Benchmark for C14 YMg2

Volume
- calculated, GGA-PBE: 26.06 Å³/atom
- calculated, r²SCAN: 26.07 Å³/atom
- calculated, PET-OMat-S (machine-learned potential): 25.94 Å³/atom
- calculated, SevenNet-0 (machine-learned potential): 25.99 Å³/atom
- calculated, PET-MAD-S 1.6 (machine-learned potential): 26.28 Å³/atom
- calculated, GGA-PBEsol: 25.33 Å³/atom
- calculated, MEAM (force field): 25.55 Å³/atom
- lab: 25.47 Å³/atom (diffraction)
- lab: 25.65 Å³/atom (diffraction)

Lattice constant c
- calculated, GGA-PBEsol: 9.736 Å
- calculated, r²SCAN: 9.854 Å
- lab: 9.8 Å (hexagonal, hP12)
- lab: 9.752 Å (MgZn2 type)
- lab: 9.74 Å (diffraction)

Formation energy
- calculated, SevenNet-0 (machine-learned potential): -0.094 eV/atom
- calculated, GGA-PBEsol: -0.081 eV/atom
- calculated, GGA-PBE: -0.093 eV/atom
- calculated, PET-MAD-S 1.6 (machine-learned potential): -0.13 eV/atom
- calculated, PET-OMat-S (machine-learned potential): -0.084 eV/atom
- calculated, r²SCAN: -0.108 eV/atom
- lab: -42.61 kJ/mol, or -0.1472 eV/atom (formation enthalpy, calorimetry)
- lab: -36.01 kJ/mol, or -0.1244 eV/atom (formation enthalpy, calorimetry)

Lattice constant a
- calculated, r²SCAN: 6.043 Å
- calculated, GGA-PBEsol: 6.002 Å
- lab: 6.037 Å (MgZn2 type)